formula & symmetry & system & method & remark & result & measured \\
\hline
monoclinic Fr$_{3}$YLu$_{2}$S$_{6}$ & C2/m, no. 12 & under 2 GPa & DD-r²SCANH & - & calculated minimum direct band gap 4.008 eV & - \\
C2H6Hg & P21/c & - & DD-r²SCANH & - & calculated minimum direct band gap 6.888 eV & - \\
GeBi2Sb2S7 & P3m1 & - & rev-vdW-DF2 & - & calculated minimum direct band gap 0.448 eV & - \\
tetragonal Cu$_{2}$AuInTiSe$_{4}$ & P-42m, no. 111 & - & TPSS & - & calculated minimum direct band gap 1.464 eV & - \\
CdZn2HgS4 & I-4 & on the lattice of CdZn2HgSe4 & HSE06 & - & calculated minimum direct band gap 1.648 eV; hole effective mass (harmonic mean over directions) 0.336 m_0 & - \\
tetradymite (Bi$_{2}$Te$_{2}$S) & R-3m, no. 166 & - & r²SCAN+rVV10 & - & calculated minimum direct band gap 0.521 eV & band gap = 0.22 eV (polycrystal, from the Seebeck coefficient against temperature) \\
triclinic Bi$_{2}$SO$_{5}$ & P1, no. 1 & - & PBEsol & - & calculated minimum direct band gap 2.679 eV & - \\
monoclinic Mg$_{2}$Cd$_{3}$ZnS$_{6}$ & P2/m, no. 10 & uniaxial [001] strain of -1% & HSE06@PBE & - & calculated minimum direct band gap 1.859 eV & - \\
tetragonal Lu$_{3}$Ta$_{2}$N$_{5}$O$_{2}$ & I4/mmm, no. 139 & - & PBEsol & - & calculated minimum direct band gap 0.343 eV & - \\
rhombohedral AlGaPbBr$_{6}$ & R3, no. 146 & uniaxial [11-20] strain of +0.5% & HSE06+D3(BJ) & - & calculated minimum direct band gap 3.615 eV & - \\
rhombohedral Sc$_{3}$AlTe$_{6}$ & R-3, no. 148 & - & r²SCAN & - & calculated minimum direct band gap 1.155 eV & - \\
monoclinic C$_{20}$H$_{12}$I$_{2}$N$_{4}$O$_{4}$ & Cc, no. 9 & - & DSH & - & calculated minimum direct band gap 3.243 eV & - \\
cubic LiNbPtZn & F-43m, no. 216 & - & HSE12s & - & calculated minimum direct band gap 1.290 eV; hole effective mass (harmonic mean over directions) 0.265 m_0 & - \\
monoclinic CBr$_{2}$OS & P2$_{1}$/c, no. 14 & in the CCl$_{2}$OS lattice & HSE06+D3(BJ) & - & calculated minimum direct band gap 3.796 eV; shear modulus (VRH average) 6.96 GPa; Young's modulus (Voigt–Reuss–Hill average) 18.10 GPa; isotropic Poisson ratio (VRH) 0.300 & - \\
trigonal Li$_{2}$Ti$_{7}$Nb$_{6}$O$_{30}$ & P3, no. 143 & uniaxial [1-100] strain of -3% & SCAN+rVV10 & - & calculated minimum direct band gap 2.981 eV & - \\
trigonal Ga$_{2}$AlN$_{3}$ & P3m1, no. 156 & under biaxial strain of +1% in the (0001) plane & HSE06 & - & calculated minimum direct band gap 3.748 eV; strain energy E$_{s}$ 3.180 meV atom⁻¹; mean in-plane stress (negative in compression) 4.541 GPa & Ga2AlN3 (alloy, P63mc): band gap = 4.09 eV (film, photoluminescence peak) \\
monoclinic SrSbO$_{3}$ & C2/m, no. 12 & - & PBEsol+D3(BJ) & - & calculated minimum direct band gap 1.702 eV & - \\
cubic Li$_{3}$BiO$_{4}$ & I-43m, no. 217 & - & DD-RSH-CAM & - & calculated minimum direct band gap 4.159 eV; median optical excitation energy 10.52 eV & - \\
hexagonal ZnTe & P6$_{3}$mc, no. 186 & uniaxial [11-20] strain of -2% & r²SCAN & - & calculated minimum direct band gap 1.766 eV & ZnTe (P63mc): band gap = 2.3 eV (nanostructure, micro-photoluminescence of single nanowires at room temperature) \\
monoclinic CaCdCu$_{4}$O$_{6}$ & P2$_{1}$/m, no. 11 & - & r²SCAN0 & doubtful: the k-points may have missed a band edge, or a crossing of bands & calculated minimum direct band gap 0.334 eV & - \\
rhombohedral BaGa$_{2}$B$_{2}$S$_{7}$ & R32, no. 155 & - & HSE06 & - & calculated minimum direct band gap 2.897 eV & - \\
rhombohedral HgAlN$_{3}$O$_{6}$ & R3, no. 146 & - & HSE06 & - & calculated minimum direct band gap 4.269 eV; hole effective mass (harmonic mean over directions) 3.586 m_0 & - \\
tetragonal Sr$_{2}$GeO$_{4}$ & I4/mmm, no. 139 & - & HSE06 & - & calculated minimum direct band gap 4.952 eV; median optical excitation energy 11.35 eV & - \\
trigonal SrBi$_{2}$O$_{6}$ & P-31m, no. 162 & uniaxial [11-20] strain of +3% & LDA & - & calculated minimum direct band gap 1.340 eV & - \\